Simulation summary

When ordered PbSr0.5Ca0.5Se2 in P2/m is calculated with PBEsol, the hole mass (harmonic mean over directions) is 0.289 m_e. We ran vdW-DF2 on CoRuBr6 in C2/m and found that its density of states within about 0.2 eV of the Fermi level is 0.586 states/eV per atom, its spin polarisation near the Fermi level is -74.97 % and its largest spin moment on one atom is 1.153 μB. When Fe2Pt2PdNi2 in C2/m ([001] axis strained by +1%, remaining dimensions unchanged) is calculated with PBEsol, the density of states within about 0.2 eV of the Fermi level is 0.911 states/eV per atom, the spin polarisation near the Fermi level is -52.24 %, the largest spin moment on one atom is 2.866 μB, the energy relative to the unstrained cell is 1.185 meV/atom and the uniaxial stress, positive in tension is 3.167 GPa. When Ti3Mo2Cu in P4/mmm is calculated with EAM (force field) (remark: without LO-TO splitting), the highest zone-center phonon frequency is 251 cm⁻¹. We ran PBEsol on RbCrS2O8 in P-3 (remark: without LO-TO splitting) and found that its highest zone-center phonon frequency is 1216 cm⁻¹. As measured, unstrained NbC (Fm-3m) has a volume of 11.16 Å³/atom (diffraction). We ran r2SCAN on cubic niobium(IV) carbide ((110) plane strained biaxially by -1.6%) and found that its volume is 11 Å³ per atom. We ran PBEsol on Ga4N3F3 in Cm and found that its mean electron effective mass is 0.17 electron masses. We ran MACE-MPA-0 (machine-learned potential) on MoCoCu2 in P4/mmm and found that its volume is 13 Å³ per atom. When Ge13C in Imm2 (using the Si13C cell parameters) is calculated with r2SCAN, the density of states within about 0.4 eV of the Fermi level is 0.048 states/eV per atom. We ran r2SCAN+D3(BJ) on Sr3Ga3Ge2TaO14 in P321 (+2% biaxial strain in the (0001) plane) and found that its volume is 14 Å³ per atom. We ran r2SCAN on a sheet of Sn4Se3Te (+0.75% biaxial strain in its plane) and found that its hole mass (harmonic mean over directions) is 0.248 m_e, its energy relative to the unstrained cell is 0.697 meV/atom and its mean in-plane stress, positive in tension is 0.330 N/m. We ran PBEsol+DMFT on SrMnBi2 in I-4m2 (under 3 GPa) and found that its largest lasting moment of a d shell in the paramagnet is 4.605 μB and its largest instantaneous moment of a d shell is 4.652 μB. When FeSCl in C2/m is calculated with rev-vdW-DF2, the formation energy is -0.7 eV per atom. When Rh5Fe in P4/mmm is calculated with r2SCAN+SOC (remark: not the ground state), the density of states within about 0.2 eV of the Fermi level is 1.223 states/eV per atom, the largest spin moment on one atom is 3.073 μB and the largest orbital moment on one atom, in size is 0.058 μB. When Co2Pt2Fe in Imm2 is calculated with SCAN+rVV10, the net magnetic moment is 1.5 μB per atom. When ZrPd2Cu in I4/mmm (-4.5% equibiaxial strain in (110), other strain components zero) is calculated with MS1, the density of states within about 0.2 eV of the Fermi level is 0.349 states/eV per atom and the mean Fermi velocity is 5.597 10⁵ m/s.